PET-MAD-S 1.6 (machine-learned potential) predicts that CuPt-ordered AsGa2P (ε_biax = +2.25% in the (0001) plane) has a volume of 22.3 Å³ per atom.

HSE06@PBE gives zinc-blende CdTe in F-43m a computed band gap of 1.26 eV. Experimentally, it has a band gap of 1.43 eV (zincblende, 298 K).

PET-OMat-S (machine-learned potential) gives CdMgS2 in P3m1 (uniaxially strained by +3% along [11-20]) a volume of 24.8 Å³ per atom.

GGA-PBE predicts that cubic perovskite NbO3Sr in Pm-3m has a density of 5.661 g/cm³, a mean distance to the nearest neighbour of 2.199 Å, a lattice constant a of 4.062 Å and a mean distance from the Nb site to its 6 nearest neighbours of 2.031 Å. Experiment gives it a = 4.02 Å (cubic perovskite).

GGA-PBE gives S5SnZn4 in R3m a formation energy of -0.69 eV per atom.

AM05 gives lithium iridate in C2/m a net magnetic moment of 0.17 μB per atom.

GGA-PBEsol gives PbHgSeTe in R3m a formation energy of -0.23 eV per atom.

r2SCAN meta-GGA gives 4H-silicon carbide (ε_biax = -4.5% in the (0001) plane) a computed band gap of 2.13 eV. Experiment gives unstrained SiC (4H, P63mc) a band gap of 3.26 eV (300 K).

DFT-LDA predicts that CdSe2Te2Zn3 in Pm has a computed smallest direct gap of 0.591 eV.

r²SCAN+D3(BJ) gives GaIn3Se4 in Pm a formation energy of -0.65 eV per atom.

PW91 predicts that AlAs3Ga2 in P3m1 (ε_biax = +2.4% in the (0001) plane) has a mean electron effective mass of 0.05 electron masses.

r2SCAN meta-GGA gives Ba2BiO6Ta in P4/mmm (external pressure of 2.5 GPa) a volume of 15.6 Å³ per atom.

r²SCAN+D4 gives α-quartz SiO2 in P3221 (remark: doubtful) a hole mass (harmonic mean over directions) of 3.196 m_e.

r2SCAN meta-GGA predicts that RbK2NiF6 in I4/m has a net magnetic moment of 0.10 μB per atom.

PET-MAD-S 1.6 (machine-learned potential) gives AlInPSb in P3m1 (ε_biax = -1% in the (11-20) plane) a volume of 26.9 Å³ per atom.

DFT-LDA gives CuNiZr in P-62m (uniaxially strained by +0.75% along [1-100]) a computed band gap of 0.00 eV.